## α-cristobalite-like CO<sub>2</sub> (P4<sub>1</sub>2<sub>1</sub>2), (100) facet, 4.1 Å film
DFT (LDA) results
ionization energy: 7.93 eV

## Zn, (0001)-oriented film, about 7 Å thick, with Ga for the outermost Zn
DFT-PBEsol results
density of states within about 0.2 eV of the Fermi level: 0.426 states/eV per atom

## AgNO<sub>3</sub> (R3c)
DFT-PBEsol results
lattice constant a: 5.091 Å
lattice constant c: 16.98 Å
measured: a = 5.16, c = 16.58 Å (diffraction structure determination)

## SnCSi<sub>4</sub> (P1)
DFT-PBEsol results
volume: 18.0 Å³/atom

## ordered Mg<sub>0.5</sub>Zn<sub>0.5</sub>O (P3m1), (11-20) facet, 8.2 Å film
DFT-HSE06 results
calculated smallest direct gap: 3.699 eV
measured: Mg0.5Zn0.5O (alloy, P63mc): band gap = 4.5 eV (film)

## TaSiC<sub>2</sub> (R3m), (11-20) facet, 8.0 Å film
DFT-r2SCAN results
density of states within about 0.2 eV of the Fermi level: 0.217 states/eV per atom

## Ga5PAs4 (R3m)
DFT-PBE results
calculated smallest direct gap: 0.367 eV
measured: Ga5PAs4 (alloy, F-43m): band gap = 1.62 eV (300 K)

## Ti4Ga3Al (Pmmm), Pb substituting for Ga (site 1 of 3), 1 in 12
DFT-PBEsol results
lattice constant a: 2.795 Å
lattice constant b: 5.580 Å
lattice constant c: 7.978 Å
mean distance from the doped site to its 12 nearest neighbours: 2.875 Å
change in volume per atom: 1.996 %

## Ga<sub>3</sub>P<sub>2</sub>As (Imm2)
DFT-PBE results
lattice constant a: 3.950 Å
lattice constant b: 11.84 Å
lattice constant c: 5.580 Å
density: 4.403 g/cm³
mean distance to the nearest neighbour: 2.398 Å
shortest distance between two atoms: 2.385 Å

## β-Si<sub>3</sub>N<sub>4</sub> (P6<sub>3</sub>/m), (0001) facet, 7.3 Å film
PBE+D3 results
calculated band gap: 1.97 eV
measured: bulk Si3N4 (amorphous): band gap = 5.0 eV (approximate value)

## CrB-type NiB, (001) facet, 10.4 Å film
revPBE results
density of states within about 0.2 eV of the Fermi level: 0.283 states/eV per atom

## SnTe<sub>2</sub> (Pa-3)
DFT-PBEsol results
volume: 34.5 Å³/atom